monoclinic NiPt3Ge2Si2 (Pm), -4.5% biaxial strain in the (001) plane, other dimensions held / DFT-PBE / near-Fermi-level density of states (DOS, window half-width ≈ 0.2 eV): 0.288 states/eV per atom / energy difference ΔE with respect to the unstrained lattice: 78.84 meV atom⁻¹ / mean in-plane stress (negative in compression): -20.42 GPa
PbSi2 (P3m1) / RPBE / mean atomic volume: 28.1 Å³ per atom
monoclinic GaCa4LiAs4 (Cm) / PET-OMat-S (machine-learned potential) / Voigt–Reuss–Hill shear modulus: 25.09 GPa / Young's modulus (Voigt–Reuss–Hill average): 62.58 GPa
orthorhombic In3N2As (Imm2), -1% biaxial strain in the (001) plane / DFT-PBE / near-Fermi-level density of states (DOS, window half-width ≈ 0.2 eV): 0.100 states/eV per atom
V3Hf2Ta3C8 (Pm) / PET-OMAD-S (machine-learned potential) / lowest zone-center optical phonon frequency (negative if imaginary): 107.8 cm-1
SiGe (P3m1), +1.5% biaxial strain in the (0001) plane / GW (G0W0 from PBEsol) / theoretical Eg (direct): 1.099 eV
C11b Ni2Ta, at 6 GPa / PET-OMAD-S (machine-learned potential) / mean atomic volume: 12.4 Å³ per atom [experimental value: Ni2Ta (I4/mmm) at ambient pressure: volume 13.11 Å³/atom (diffraction)]
InBP2 (P3m1), on the lattice of GaBP2 / DFT-PBEsol / theoretical E_gap: 0.00 eV
monoclinic Ag5LaBa2S6 (C2/m) / DFT-PBEsol / theoretical E_gap: 1.21 eV
MoSeTe (P-6m2) / rev-vdW-DF2 / formation enthalpy: -0.44 eV/atom
In3Al3As2Sb4 (Cm), +2.25% uniaxial strain along [001] / DFT-PBE / energy difference ΔE with respect to the unstrained lattice: 3.146 meV atom⁻¹ / uniaxial stress (tension positive): 1.440 GPa
InGaSSe (P-6m2) / SevenNet-0+D3(BJ) (machine-learned potential) / mean atomic volume: 25.8 Å³ per atom
NaAlH4 (P42/nmc) / mBJ / conduction-band effective mass: 0.77 mₑ
monoclinic NiCo2RuSi8 (Cm), +2.25% shear strain between [001] and [010] / DFT (r2SCAN) / theoretical E_gap: 0.00 eV
orthorhombic Ti3ZrSi4 (Pmm2) / PET-OMAD-S (machine-learned potential) / lowest zone-center optical phonon frequency (negative if imaginary): 64.25 cm-1
MoNi2Cu (P-6m2) / WC / near-Fermi-level density of states (DOS, window half-width ≈ 0.2 eV): 0.953 states/eV per atom / average Fermi velocity: 3.377 10⁵ m/s
TlYTe2 (I4/mcm) / PET-OMAD-S (machine-learned potential) / mean atomic volume: 32.6 Å³ per atom
tetragonal SnSrCs2Cl6 (P4/mmm) / PET-OMAD-S (machine-learned potential) / formation enthalpy: -1.90 eV/atom
monoclinic Cu3InO2 (P2), +3.6% biaxial strain in the (001) plane, other dimensions held / DFT-PBE / nearest-neighbor distance averaged over all atoms: 1.966 Å / minimum first-shell distance around O: 1.857 Å / longest center-to-vertex distance in the O coordination polyhedron: 1.920 Å
rhombohedral Zn2AsBr (R-3m) / DFT-PBE / formation enthalpy: -0.25 eV/atom
diamond cubic Si (Fd-3m) / DFT (LDA) / ΔE relative to Cmcm: -99.77 meV atom⁻¹
Sn2HfGeN4 (Cm), +2.25% uniaxial strain along [100] / DFT-PBE / cell length a: 9.745 Å / length of lattice vector b: 5.876 Å / unit cell dimension c: 5.326 Å / density: 7.058 g/cm^3 / nearest-neighbor distance averaged over all atoms: 2.001 Å / minimum first-shell distance around Hf: 2.034 Å
alpha-zirconium nitride iodide / PBE+D3(BJ) / mean atomic volume: 23.9 Å³ per atom
tetragonal Co3Fe (P4/mmm), +1% biaxial strain in the (001) plane / DFT-PBEsol / net spin moment: 1.82 μB/atom
trigonal Ga5InAs5Sb (P3m1), +1.2% biaxial strain in the (0001) plane / SevenNet-l3i5 (machine-learned potential) / mean atomic volume: 26.2 Å³ per atom
monoclinic CuAgLiS2 (C2/m), on the lattice of LiAgCuSe2 / DFT-PBE / near-Fermi-level density of states (DOS, window half-width ≈ 0.2 eV): 0.421 states/eV per atom
shandite-type Ni3Sn2S2 (R-3m) / DFT-PBE / formation enthalpy: -0.38 eV/atom
tetragonal In5Au3Gd2 (P-4m2) / PBE+U / net spin moment: 0.00 μB/atom
hexagonal Ag5Y (P6/mmm) / DFT-PBEsol / density: 8.875 g/cm^3 / nearest-neighbor distance averaged over all atoms: 2.808 Å / cell length a: 5.427 Å / unit cell dimension c: 4.608 Å / average nearest-neighbor distance at the 18-coordinate Y site: 3.418 Å
1T-VCl2 (P-3m1) / DFT (LDA) (remark: not the ground state) / bulk elastic modulus: 37 GPa [experimental value: bulk modulus 22.5 GPa]
orthorhombic BiNa3O4 (Cmmm), -2.4% biaxial strain in the (001) plane / PET-OMat-S (machine-learned potential) / mean atomic volume: 13.0 Å³ per atom [experimental value: unstrained BiNa3O4 (P2/c): volume 13.08 Å³/atom (diffraction)]
AlAs (aluminum arsenide) / LDA (VWN) / theoretical E_gap: 1.37 eV [experimental value: band gap 2.17 eV (indirect, approximate)]